DFT results

At the DFT-PBEsol level, WReO6 [P4/mmm] (+1% uniaxial strain along [001]) shows a mean atomic volume of 13.7 Å³ per atom.
At the PET-OMat-S (machine-learned potential) level, Co6PdNi [Pm] shows a B_0 of 166 GPa.
According to DFT-PBEsol, gamma-TiCu has a lowest q = 0 optical phonon frequency ν_opt (minus sign if imaginary) of 182.7 cm-1.
At the HSE06@PBE level, monoclinic YLuSi₂O₇ [C2/m] (ε_biax = -1% in the (100) plane) shows a theoretical band gap of 6.73 eV.
According to DFT-PBEsol, trigonal Ga₆P₂AsSb₃ [P3m1] ([0001]–[112̄0] shear strain: +3%) has a mean nearest-neighbour (NN) spacing of 2.469 Å, a minimum first-shell distance around Ga of 2.357 Å and a first-shell Ga bond distance (max.) of 2.655 Å.
According to DFT (LDA), rocksalt SnS [Fm3̄m] has a mean atomic volume of 23.1 Å³ per atom. In the lab, it shows a volume of 24.39 Å³/atom (diffraction).
According to PW91, monoclinic W₃VO₈ [C2/m] has a density of electronic states g(E) within roughly 0.4 eV on either side of the Fermi level of 0.441 states/eV per atom.
According to DFT-PBEsol, LaBiAl2O6 [P4/mmm] has a m_e* of 0.41 m0.